D03 Fe3Al
functional: LDA
remark: without LO-TO splitting
highest Γ-point phonon frequency: 377 cm-1

ScTaO4 (space group I-4m2)
functional: MACE-MPA-0 (machine-learned potential)
remark: without LO-TO splitting
highest Γ-point phonon frequency: 643 cm-1

Te-I, (0001) biaxial strain, ε = +0.5%
functional: PBEsol
remark: without LO-TO splitting
highest Γ-point phonon frequency: 126 cm-1
experimental value: unstrained Te (P3221): highest zone-centre phonon 142 cm⁻¹ (Raman)

CoSbS (space group P213), (001) biaxial strain, ε = -0.8%
functional: MACE-MPA-0+D3(BJ) (machine-learned potential)
remark: without LO-TO splitting
highest Γ-point phonon frequency: 338 cm-1

ordered In0.75Ga0.25P (space group I-43m)
functional: PET-MAD-S 1.6 (machine-learned potential)
remark: without LO-TO splitting
highest Γ-point phonon frequency: 315 cm-1

CSiO4 (space group P63)
functional: SevenNet-0 (machine-learned potential)
remark: without LO-TO splitting
highest Γ-point phonon frequency: 1272 cm-1

MgSc2ZrO6 (space group P4/mmm)
functional: SevenNet-0+D3(BJ) (machine-learned potential)
remark: without LO-TO splitting
highest Γ-point phonon frequency: 803 cm-1

HfCoNiSi2 (space group Cmme)
functional: PET-OMat-S (machine-learned potential)
remark: without LO-TO splitting
highest Γ-point phonon frequency: 506 cm-1

Cs2AgGaCl6 (space group P-3m1), +2.4% uniaxial strain along [0001]
functional: PBE
remark: without LO-TO splitting
highest Γ-point phonon frequency: 253 cm-1

L12 Au3Ni (space group Pm-3m), at a pressure of 2 GPa
functional: PBE
remark: without LO-TO splitting
highest Γ-point phonon frequency: 167 cm-1

PtTi (space group Pm-3m), at the lattice parameters of NiTi
functional: PET-OMat-S (machine-learned potential)
remark: without LO-TO splitting
highest Γ-point phonon frequency: 250 cm-1

LaHg2 (space group P6/mmm), (0001) biaxial strain, ε = -3%
functional: r2SCAN
remark: without LO-TO splitting
highest Γ-point phonon frequency: 134 cm-1

Li2SbNbO6 (space group R-3)
functional: PBE
remark: without LO-TO splitting
highest Γ-point phonon frequency: 778 cm-1

β-Sn3N4 (space group P63/m)
functional: MACE-MPA-0 (machine-learned potential)
remark: without LO-TO splitting
highest Γ-point phonon frequency: 704 cm-1

HfNbTi2O8 (space group P422)
functional: PET-OMat-S (machine-learned potential)
remark: without LO-TO splitting
highest Γ-point phonon frequency: 693 cm-1

Si2GeSn (space group P3m1), +3% biaxial strain in the (0001) plane
functional: PBE
remark: without LO-TO splitting
highest Γ-point phonon frequency: 350 cm-1